Within DFT (PBEsol), sodium hexafluorophosphate [Fm-3m] (+4.5% (001) biaxial strain) is found to have a computed bandgap of 6.93 eV.

Within WC, Nb2VB6 [R-3m] is found to have a computed bandgap of 0.00 eV.

antifluorite magnesium silicide (uniaxial strain ε = -2.25% along [110]) was studied in hybrid DFT (HSE06) (remark: doubtful: the step to a band edge, which was taken from another method's bands, may not hold here), where its computed bandgap equals 0.43 eV. As measured, unstrained Mg2Si (antifluorite, Fm-3m) has a band gap of 0.77 eV (0 K, indirect).

Within PBE0, ScYAlN3 [P3m1] is found to have a computed bandgap of 2.03 eV.

Within rev-vdW-DF2, CaAlSiH [P3m1] (on the lattice of SrAlSiH) is found to have a computed bandgap of 0.47 eV.

Within hybrid DFT (HSE06), AsKMg [P4/nmm] is found to have a computed bandgap of 2.03 eV.

fluorite-type PtSn2 (uniaxial strain ε = +3% along [111]) was studied in DFT (LDA), where its computed bandgap equals 0.00 eV.

zinc-blende boron phosphide [F-43m] (-3% (001) biaxial strain) was studied in PBE0, where its computed bandgap equals 2.40 eV. As measured, unstrained BP (adamantine, F-43m) has a band gap of 2.0 eV (300 K).

Within GW (G0W0@PBE), sodium hydrogen difluoride [R-3m] is found to have a computed bandgap of 11.49 eV.

Si4TiV [F222] was studied in DFT (PBEsol), where its computed bandgap equals 0.00 eV.

Within HSE06@PBE, Be2CaP2 [P-3m1] is found to have a computed bandgap of 1.46 eV.

rock-salt scandium monosulfide was studied in SCAN, where its computed bandgap equals 0.00 eV. Experimentally, it has a band gap of 0 eV (a metal, no gap).

zinc-blende GaAs [F-43m] (+2.4% biaxial strain in the (001) plane) was studied in GW (G0W0@PBE), where its computed bandgap equals 0.94 eV. In the lab, unstrained GaAs (zincblende, F-43m) shows a band gap of 1.43 eV.

Within GW (G0W0@PBE), wurtzite magnesium selenide (pressure: 3 GPa) is found to have a computed bandgap of 4.33 eV. Measurements on MgSe (zincblende, F-43m) at ambient pressure find a band gap of 4.0 eV.

Within r2SCAN+D3(BJ), Bi2CaMg2 [P-3m1] is found to have a computed bandgap of 1.09 eV.

Within PBE+D3, rhombohedral aluminum carbide is found to have a computed bandgap of 1.32 eV. Measurements on it find a band gap of 3.0 eV (approximate value).